| Crystal | Space group | Case | experimental value | Theory | Remark | Result |
|---|---|---|---|---|---|---|
| CaCu5-type YCo₅ | - | - | saturation moment per atom = 1.283 μB (powder, 4.24 K, magnetization in fields up to 70 kOe) | GGA-PBEsol | - | magnetic moment 1.1 μB per atom |
| Ta₂WMo₈ | C2/m | (001) facet, 13.6 Å film | - | GGA-PBEsol | - | D(E) averaged from about 0.2 eV below to about 0.2 eV above EF 0.823 states/eV per atom |
| Y₂SSeH₂ | P3̄m1 | (112̄0) facet, 9.4 Å film | - | HISS | - | calculated energy gap 3.3 eV |
| PtNi₃O₆ | R3 | neutral O-site vacancy (V_O) (site 2 of 2), 40-atom cell | - | r²SCAN0 | - | calculated widest DOS gap near the Fermi level EF 1.743 eV; calculated E_gap (HOMO-LUMO) 1.743 eV; total spin moment ms of the cell 0.000 Bohr magnetons; maximum local spin moment 1.779 Bohr magnetons |
| Zn₂Cd₄S₅Se | P1 | - | - | optB88-vdW | doubtful: it includes the strain energy of another functional's geometry | ΔE_mix vs. C222 Zn₆S₅Se and C222 Cd₆S₅Se 6.247 meV per atom |
| LaGd5PtMg2 | Amm2 | - | - | GGA-PBEsol | - | D(E) averaged from about 0.4 eV below to about 0.4 eV above EF 2.122 states/eV per atom; spin polarization near EF -43.02 %; maximum local spin moment 6.985 Bohr magnetons |
| Fr₂TaOCl₅ | I4mm | - | - | SOGGA | - | electron effective mass m* 1.80 m₀ |
| ZrTiGe2O8 | I-4 | - | - | PBEsol+DMFT | - | calculated energy gap 4.0 eV |